First-principles data

- Pt$_{3}$InAs$_{5}$ in P2$_{1}$2$_{1}$2$_{1}$: r²SCAN+rVV10 density 10.55 g/cm³, energy above competing phases 133 meV/atom, cohesive energy 4.50 eV/atom, states at Fermi level 0.27 per eV per atom
- Li$_{4}$Cu$_{5}$O$_{10}$ in C2/m: r²SCAN largest atomic moment 0.30 μB, magnetisation 0.00 T, lead of parallel spins over the best other order -2.1 meV per magnetic atom
- FeSc2TaS6 in P3m1: r²SCAN+rVV10 formation energy -1.5 eV per atom
- perovskite barium zirconium sulfide in Pnma: HSEsol theoretical band gap 1.7 eV; vs experiment: band gap = 1.81 eV (distorted perovskite, ceramic, 300 K, photoluminescence)
- Cd2O(OH)F in C2/m: r²SCAN+rVV10 volume 13 Å³ per atom
- Co$_{7}$Al$_{6}$ in I4/mmm, double counting: fixed, bands: pbesol, kelvin: 600: PBEsol+DMFT at 600 K with a fixed double counting magnetic ions' share of the states at the poorer edge of the gap by DMFT, taken as 0 if there is no gap or a wide band sets it 0.00 %
- Bi2Ni2S5 in C2/m: r²SCAN magnetic moment 0.0 μB per atom
- Hf$_{2}$VN$_{4}$ in P4/nmm: r²SCAN density 9.29 g/cm³, energy above competing phases 143 meV/atom, cohesive energy 6.71 eV/atom, states at Fermi level 0.25 per eV per atom
- AlF$_{3}$ (aluminium fluoride) in I4$_{1}$32: r²SCAN bulk modulus 38 GPa; vs experiment: AlF3 (R-3c): bulk modulus = 53.06 GPa (powder, 295 K, diamond-anvil X-ray diffraction)
- Ni2MoS5 in P2/m: r²SCAN+rVV10 formation energy -0.6 eV per atom
- MoRu$_{7}$ in P-6m2: r²SCAN shear modulus 196 GPa, Young's modulus 490 GPa
- Pd4Ag2Hg8Cd4S3 in P-4m2: r²SCAN+rVV10 shear modulus 15.9 GPa, Young's modulus 44.6 GPa